Calculated properties

Formula & Space group & Case & Method & Remark & Result & experimental value \\
\hline
tetragonal PbRu2ZrO6 (lead ruthenium zirconium oxide) & P4/mmm, tetragonal & - & HSEsol & - & largest single-site spin moment (m_max) 0.639 μ_B & - \\
trigonal Mo2NbCN2 & P3m1, trigonal & - & DFT (PBE) & - & mean density of states in a window of roughly ±0.2 eV centred on EF 0.340 states/eV per atom; intraband plasma frequency ωp (isotropic average) 3.878 eV; Drude plasma frequency for light polarized in the basal plane 4.210 eV; c-axis unscreened plasma energy 3.109 eV; mean ρ0 × λ over crystal directions 13.65 10⁻¹⁶ Ω m²; basal-plane resistivity scaling figure of merit (ρ0λ) 12.27 10⁻¹⁶ Ω m² & - \\
Hg3ZnS2Se2 & P3m1 & - & MACE-MPA-0 (machine-learned potential) & - & lowest optical phonon frequency at Γ (imaginary shown as negative) 19.22 1/cm & - \\
orthorhombic intermetallic WRuIrCo & Pmmm, orthorhombic & +0.75% uniaxial strain parallel to [100] & optB88-vdW & - & volume per atom 14 Å^3/atom & - \\
CdZn3S4 & P3m1 & - & Stillinger-Weber (force field) & - & elastic constant C44 26.00 GPa & - \\
Ta5W2C7 & R-3m & - & r2SCAN meta-GGA & - & volume per atom 11 Å^3/atom & - \\
trigonal ordered Bi2Se0.75Te0.25 & P3m1, trigonal & - & GFN1-xTB (tight binding) & doubtful: it relaxed to a cell whose proportions differ from the given one's by over 8% & elastic constant C11 75.19 GPa; elastic constant C12 97.92 GPa; elastic constant C13 80.78 GPa; elastic constant C33 97.68 GPa; elastic constant C44 -120.5 GPa & - \\
tetragonal ordered Sn0.25Si0.75 & P-4m2, tetragonal & strained +2.4% in shear between [001] and [100] & HSE06@PBE & - & theoretical energy band gap 0.7 eV & - \\
monoclinic YScSi2O7 & C2/c, monoclinic & C2 ordered phase, 33% dissimilar pairs & DFT (PBE) & doubtful & mh* (harmonic average over directions) 2.916 m_e & - \\
rhombohedral Ba3Mn2O8 (barium manganese oxide) & R-3m, rhombohedral & - & SCAN & doubtful: it includes the strain energy of another functional's geometry & ΔHf -2.6 eV per atom & - \\
TiO2 & P42/nmc & - & GW (G0W0@PBE) & - & theoretical energy band gap 3.9 eV & TiO2 (phase not stated): band gap 3.1 eV (298 K) \\
orthorhombic YScInN3 (yttrium scandium indium nitride) & Imm2, orthorhombic & - & PET-OMat-S (machine-learned potential) & - & ΔHf -1.1 eV per atom & - \\
hexagonal PbTiO3 (lead titanium oxide) & P6_3/mmc, hexagonal & - & PET-OMat-S (machine-learned potential) & without LO-TO splitting & highest-frequency Γ mode without LO–TO splitting 804 1/cm & PbTiO3 (tetragonal, P4mm): highest zone-centre phonon 794 cm⁻¹ (single crystal, A1(LO3) mode, Raman) \\
orthorhombic intermetallic WMoRhCo & Pmmm, orthorhombic & at p = 7.5 GPa & r2SCAN meta-GGA & - & mean density of states in a window of roughly ±0.2 eV centred on EF 0.498 states/eV per atom; average vF 6.411 10⁵ m/s & - \\
BaSi & Cmcm & +1.5% biaxial strain in the (001) plane & DFT (PBEsol) & - & volume per atom 31 Å^3/atom & unstrained BaSi (Cmcm): volume 30.97 Å³/atom (diffraction) \\
tetragonal intermetallic TiCoGa5 & P4/mmm, tetragonal & -2% uniaxial strain parallel to [001] & PET-OMAD-S (machine-learned potential) & - & volume per atom 15 Å^3/atom & - \\